Simulation summary

With SCAN+rVV10, we obtain for Ca1 Pb2 Te3 (space group P-3m1, #164) a mean atomic volume of 33.6 A^3/atom.
When C8H14O4 (P1) is measured, the volume is 8.53 Å³/atom (296 K, diffraction). With MACE-MPA-0+D3(BJ) (machine-learned potential), we obtain for C8H14O4 (space group P1) (remark: doubtful: it relaxed to a cell whose proportions differ from the given one's by over 8%) a mean atomic volume of 9.1 A^3/atom.
Calculations on Au1 Cu2 Sn1 (space group P4/mmm, #123) with MACE-MPA-0 (machine-learned potential) yield a mean atomic volume of 16.2 A^3/atom.
Calculations on Cl6 Cu1 In1 Ti1 (space group P312, #149) ((0001) biaxial strain, ε = +1.5%) with PET-OMAD-S (machine-learned potential) yield a mean atomic volume of 25.3 A^3/atom.
Calculations on In2Ga3As3Sb2 (space group R3m) (-0.75% uniaxial strain along [0001]) with GGA-PBEsol yield a mean atomic volume of 27.2 A^3/atom.
Calculations on Ge2 Mg2 O8 Sn1 (space group C2/m, #12) with r²SCAN yield a mean atomic volume of 10.9 A^3/atom.
With MACE-MPA-0 (machine-learned potential), we obtain for BeCuGaSe3 (space group Cc) (+1% biaxial strain in the (001) plane) a mean atomic volume of 21.1 A^3/atom.
Calculations on S6 Sn2 Zr1 (space group P-31c, #163) with rev-vdW-DF2 yield a mean atomic volume of 23.2 A^3/atom.
With GFN1-xTB (tight binding), we obtain for Ag8 Ta1 (space group I4/mmm, #139) (at a pressure of 4 GPa) a mean atomic volume of 17.9 A^3/atom.
With r²SCAN, we obtain for PbZn4Se5 (space group I4/mmm) a mean atomic volume of 21.2 A^3/atom.
Calculations on Fe3 Mn2 Pd3 (space group R-3m, #166) with PET-OMat-S (machine-learned potential) (remark: not the ground state) yield a mean atomic volume of 13.8 A^3/atom.
Calculations on Ba2 Bi2 Mg1 (space group Cmc21, #36) (uniaxial strain ∥ [010]: -2.4%) with PET-OMat-S (machine-learned potential) yield a mean atomic volume of 41.1 A^3/atom.
Calculations on L21 VFe2Al with PET-OMat-S (machine-learned potential) yield a mean atomic volume of 11.6 A^3/atom.
As measured, C4H2N4S4 (C2/c) at ambient pressure has a volume of 15.05 Å³/atom (291 K, diffraction). Calculations on C4H2N4S4 (space group C2/c) (at 6 GPa) with DFT-LDA yield a mean atomic volume of 10.8 A^3/atom.
Calculations on K1 Mn3 O6 (space group C2/m, #12) with GGA-PBEsol yield a mean atomic volume of 13.2 A^3/atom.
As measured, unstrained AgBi3S5 (C2/m) has a volume of 24.56 Å³/atom (293 K, diffraction). With PET-MAD-S 1.6 (machine-learned potential), we obtain for AgBi3S5 (space group C2/m) (+3% biaxial strain in the (100) plane) a mean atomic volume of 25.9 A^3/atom.
Calculations on Al2 Se1 Te1 (space group P3m1, #156) with HSE06+D3 yield a mean atomic volume of 28.4 A^3/atom.
Calculations on C2H12Tl2N2 (space group P21/c, #14) with rVV10 yield a mean atomic volume of 10.9 A^3/atom.
With GFN1-xTB (tight binding), we obtain for Ge1 Si1 (space group P-6m2, #187) ((10-10) biaxial strain, ε = -0.75%) a mean atomic volume of 22.9 A^3/atom.
Calculations on Ag3 Ba2 Sn4 Zn1 (space group P-4m2, #115) with GGA-PBEsol yield a mean atomic volume of 25.5 A^3/atom.
With SG4, we obtain for In1 Li1 Ni1 Zr1 (space group F-43m, #216) a mean atomic volume of 15.5 A^3/atom.
Calculations on NaPbSb (space group P63mc) with PET-OMAD-S (machine-learned potential) yield a mean atomic volume of 31.3 A^3/atom.
With HSE, we obtain for Al4 Pt1 Sn1 (space group P4/mmm, #123) a mean atomic volume of 19.7 A^3/atom.
Calculations on Ti5IrGa2 (space group I4/mmm) with vdW-DF-C09 yield a mean atomic volume of 15.2 A^3/atom.
Calculations on C1 Mo1 W1 (space group Pca21, #29) with GGA-PBEsol yield a mean atomic volume of 12.2 A^3/atom.
Calculations on Al1 Ba1 O6 Ti2 (space group Cm, #8) (uniaxial strain ∥ [001]: +2%) with GGA-PBEsol yield a mean atomic volume of 11.1 A^3/atom.
With PET-OMAD-S (machine-learned potential), we obtain for Cd1 Mg3 S3 Se1 (space group Pmm2, #25) a mean atomic volume of 23.9 A^3/atom.
Calculations on Pb1 Se3 Sn2 (space group P-3m1, #164) with vdW-DF2 yield a mean atomic volume of 32.6 A^3/atom.
Calculations on S3 Se1 Zr2 (space group Fmm2, #42) (at a pressure of 4 GPa) with rVV10 yield a mean atomic volume of 18.8 A^3/atom.
Calculations on As2 Cu1 Sb1 (space group I-42d, #122) ((001) biaxial strain, ε = -3%) with SevenNet-0 (machine-learned potential) (remark: doubtful: it relaxed to a cell whose proportions differ from the given one's by over 8%) yield a mean atomic volume of 24.6 A^3/atom.
With OFR2, we obtain for Br1 Cu1 S1 Sr1 (space group P4/nmm, #129) a mean atomic volume of 22.6 A^3/atom.
With r²SCAN, we obtain for Be8 Ta3 Ti1 (space group Fmmm, #69) a mean atomic volume of 11.4 A^3/atom.